Crystal  Symmetry  System  Method  PBE0 band gap with 20% exact exchange [eV]  expt.
NaBiO3  Cmcm  share: 20  PBE0 with 20% exact exchange  2.12  NaBiO3 (R-3): band gap 2.6 eV